First-principles data

With r2SCAN, we obtain for intermetallic ScPdCuSn (F4̄3m) (remark: metallic, and in good metals electrons carry most of the heat) an electronic thermal conductivity by Wiedemann Franz at 300 K (PBEsol) of 22 W/(m K), a bulk over shear modulus of 3.93, a longitudinal sound speed of 4.51 km/s, a transverse sound speed of 1.96 km/s, a mean sound speed of 2.22 km/s, a Debye temperature of 257 K and a minimum lattice thermal conductivity of 0.71 W/(m K).

With r2SCAN, we obtain for the yttrium ruthenium silicide YRu₂Si₂ (I4/mmm) (remark: metallic, and in good metals electrons carry most of the heat) an electronic thermal conductivity by Wiedemann Franz at 300 K of 48 W/(m K), a bulk over shear modulus of 1.82, a longitudinal sound speed of 6.31 km/s, a transverse sound speed of 3.55 km/s, a mean sound speed of 3.95 km/s, a Debye temperature of 462 K and a minimum lattice thermal conductivity of 1.1 W/(m K).

With r2SCAN, we obtain for the vanadium tungsten aluminum carbide V₃WAl₂C₂ (P3m1) (remark: metallic, and in good metals electrons carry most of the heat) an electronic thermal conductivity by Wiedemann Franz at 300 K of 36 W/(m K), a bulk over shear modulus of 1.42, a longitudinal sound speed of 7.34 km/s, a transverse sound speed of 4.42 km/s, a mean sound speed of 4.89 km/s, a Debye temperature of 633 K and a minimum lattice thermal conductivity of 1.7 W/(m K).

Measurements on Fe (Im-3m) find a longitudinal speed of sound of 5950 m/s (293 K) and a mean speed of sound of 3.488 km/s (Debye velocity from nuclear resonant inelastic x-ray scattering). Measurements on Fe (cubic) find a transverse speed of sound of 3.23 km/s (0 K). Measurements on Fe (phase not stated) find a Debye temperature of 477 K (from elastic constants, 0 K limit). Calculations on A15 iron with r2SCAN (remark: metallic, and in good metals electrons carry most of the heat) yield an electronic thermal conductivity by Wiedemann Franz at 300 K (PBEsol) of 24 W/(m K), a bulk over shear modulus of 2.32, a longitudinal sound speed of 5.83 km/s, a transverse sound speed of 3.05 km/s, a mean sound speed of 3.41 km/s, a Debye temperature of 444 K and a minimum lattice thermal conductivity of 1.3 W/(m K).

Calculations on intermetallic Cu₃Sn (I4/mmm) with r2SCAN (remark: metallic, and in good metals electrons carry most of the heat) yield an electronic thermal conductivity by Wiedemann Franz at 300 K of 130 W/(m K), a bulk over shear modulus of 2.99, a longitudinal sound speed of 4.47 km/s, a transverse sound speed of 2.15 km/s, a mean sound speed of 2.41 km/s, a Debye temperature of 298 K and a minimum lattice thermal conductivity of 0.84 W/(m K).

Calculations on the strontium magnesium copper silicide SrMgCu₂Si₂ (P3̄m1) with r2SCAN (remark: metallic, and in good metals electrons carry most of the heat) yield an electronic thermal conductivity by Wiedemann Franz at 300 K of 41 W/(m K), a bulk over shear modulus of 1.48, a longitudinal sound speed of 5.70 km/s, a transverse sound speed of 3.39 km/s, a mean sound speed of 3.76 km/s, a Debye temperature of 425 K and a minimum lattice thermal conductivity of 1.0 W/(m K).

Calculations on α-ThC2 (C2/c) with r2SCAN (remark: metallic, and in good metals electrons carry most of the heat) yield an electronic thermal conductivity by Wiedemann Franz at 300 K of 67 W/(m K), a bulk over shear modulus of 2.39, a longitudinal sound speed of 4.62 km/s, a transverse sound speed of 2.39 km/s, a mean sound speed of 2.68 km/s, a Debye temperature of 319 K and a minimum lattice thermal conductivity of 0.84 W/(m K).

With r2SCAN, we obtain for TaSiP (P4/nmm) (remark: metallic, and in good metals electrons carry most of the heat) an electronic thermal conductivity by Wiedemann Franz at 300 K of 17 W/(m K), a bulk over shear modulus of 1.58, a longitudinal sound speed of 6.23 km/s, a transverse sound speed of 3.65 km/s, a mean sound speed of 4.05 km/s, a Debye temperature of 488 K and a minimum lattice thermal conductivity of 1.2 W/(m K).